Calculated properties

SnSi7 (P-43m); DFT (r2SCAN); calculated bandgap: 0.4 eV
NiTiF6 (Fm-3m); DFT-PBE; volume: 15 Å³ per atom
La2ScAlO6 (P4/mmm, no. 123); DFT-PBEsol; harmonic mean of the directional hole effective masses: 0.743 mₑ
HfTi2VO8 (Cm, no. 8); SevenNet-0+D3(BJ) (machine-learned potential) (remark: without LO-TO splitting); maximum zone-center phonon frequency (no LO-TO splitting): 798 1/cm
W4GaS8 (F-43m), +1.5% biaxial strain in the (001) plane; DFT-PBE; volume: 18 Å³ per atom
La2RuAlO6 (P4/mmm); CHGNet 0.3.0 (machine-learned potential); elastic modulus C44: 20.57 GPa; Poisson's ratio (Hill): 0.403; polycrystalline longitudinal sound velocity: 5.886 km s⁻¹; polycrystalline shear wave velocity: 2.375 km s⁻¹; Debye temperature (elastic): 350.6 K
TiMoCo6 (P-6m2, no. 187), +2.4% biaxial strain in the (0001) plane, other dimensions held; EAM (force field); strain energy per atom: 15.70 meV atom⁻¹; mean in-plane stress (negative in compression): 8.057 GPa
CdNiCl4 (C2/m, no. 12), -1.2% uniaxial strain along [010]; LDA+U; largest on-site spin moment: 1.676 μ_B
HfZrSn2S8 (C2/m, no. 12); GLLB-SC; harmonic mean of the directional hole effective masses: 0.792 mₑ
NiAgAl3 (P3m1, no. 156), +3.6% biaxial strain in the (0001) plane, other dimensions held; EAM (force field) (remark: doubtful: it relaxed to a cell whose proportions differ from the given one's by over 8%); strain energy per atom: 19.57 meV atom⁻¹; mean in-plane stress (negative in compression): 4.461 GPa
wurtzite silicon carbide, -1% biaxial strain in the (0001) plane; DFT-PBEsol; calculated smallest valence-to-conduction band gap at the same k-point: 3.977 eV; vs experiment: unstrained SiC (3C, F-43m): smallest direct gap = 6.0 eV (298 K)
GeSSe, sheet, on the lattice of SnSSe; DFT-PBE; mean NN distance: 2.577 Å; z_max − z_min of the atomic positions: 2.778 Å; Ge-site bond length averaged over the 6 nearest neighbours: 2.590 Å
CoPdNi2Ge4 (Pm), +1.5% uniaxial strain along [100], other dimensions held; DFT-PBE; calculated bandgap: 0.0 eV
α-cristobalite SiO2 (P41212), +1% uniaxial strain along [110]; HSE06@PBE; calculated bandgap: 7.3 eV; vs experiment: unstrained SiO2 (amorphous, fused silica): band gap = 9.0 eV (298 K)
GeBiSbS4 (I-4m2); DFT-PBEsol (remark: without LO-TO splitting); maximum zone-center phonon frequency (no LO-TO splitting): 225 1/cm
BaK3 (Fm-3m); DFT-PBE (remark: doubtful); volume: 70 Å³ per atom
rhombohedral Ba2BiTaO6, +2% biaxial strain in the (0001) plane, other dimensions held; PET-MAD-S 1.6 (machine-learned potential); strain energy per atom: 11.74 meV atom⁻¹; mean in-plane stress (negative in compression): 5.705 GPa
Li2SnN2 (P-3m1); DFT-PBE; average ε∞: 6.188; isotropically averaged refractive index n(λ → ∞): 2.487; birefringence Δn (ne − no): -0.300
cadmium chloride (R-3m, no. 166), -1% biaxial strain in the (0001) plane; PBE+D3(BJ); strain energy per atom: 1.292 meV atom⁻¹; mean in-plane stress (negative in compression): -0.664 GPa
Cd3Sn3SSe5 (P3m1, no. 156); SevenNet-l3i5+D3(BJ) (machine-learned potential); ΔEf: -0.4 eV/atom
BaMgGe (P4/nmm, no. 129); DFT-PBE; volume: 29 Å³ per atom; vs experiment: volume = 28.42 Å³/atom (diffraction)
CsYHgSe3 (Cmcm, no. 63); DFT-PBEsol; calculated smallest valence-to-conduction band gap at the same k-point: 1.361 eV; vs experiment: optical gap = 2.54 eV (orthorhombic, single crystal, (001) face)
ordered Hf0.5Ti0.5O2 (I-4m2, no. 119), at 10 GPa; DFT-PBE; volume: 12 Å³ per atom
Mo2SeTe3 (P-3m1), P-3m1 order with 5% unlike pairs; rev-vdW-DF2; mass per unit volume: 7.442 g cm⁻³; mean NN distance: 2.677 Å; unit-cell parameter a: 3.486 Å; c lattice constant: 27.72 Å